In experiments on MgTe (P63mc) at ambient pressure, the volume is 33.00 Å³/atom (diffraction). DFT (r2SCAN) predicts that cubic magnesium telluride (#216) (under 3 GPa) has an atomic volume of 31.5 Å³ per atom.
DFT (LDA) gives rhombohedral ordered In0.5Al0.5N (#160) an average electron effective mass of 0.13 m0.
DFT (PBEsol) gives CoAuSn8 (C222) a ΔE_f of -0.13 eV/atom.
DFT (r2SCAN) predicts that orthorhombic Ga3AsSb2 (#44) has an a-axis lattice constant of 4.232 Å, a unit-cell parameter b of 12.68 Å, a cell parameter along the c axis of 5.971 Å, a ρ_calc of 5.467 g/cm3, a mean nearest-neighbour distance of 2.527 Å and a shortest Ga–X distance (X in the first shell) of 2.460 Å.
vdW-DF2 gives CaCu5-type LaCu5 (P6/mmm) a density of states N(E) averaged over approximately E_F ± 0.2 eV of 0.702 states/eV per atom.
DFT (PBE) predicts that hexagonal Ir2NiCu (#187) has a ρ_calc of 15.79 g/cm3, a mean nearest-neighbour distance of 2.611 Å, an a-axis lattice constant of 2.690 Å, a cell parameter along the c axis of 8.504 Å and an average distance from the Ir site to its 12 nearest neighbors of 2.661 Å.
In the lab, ScAlO3 (perovskite, Pnma) shows a shear modulus of 140 GPa (isotropic aggregate value). SevenNet-l3i5 (machine-learned potential) gives rhombohedral scandium aluminate (#155) a G_Hill of 95.69 GPa, a polycrystalline Young's modulus (Hill) of 246.9 GPa, a C11 of 351.9 GPa, a C12 of 154.0 GPa, a C13 of 117.2 GPa and a C33 of 295.7 GPa.
DFT (LDA) gives monoclinic Pd3NiGeSi3 (#6) (remark: doubtful: it includes the strain energy of another functional's geometry) a ΔE_f of -0.55 eV/atom.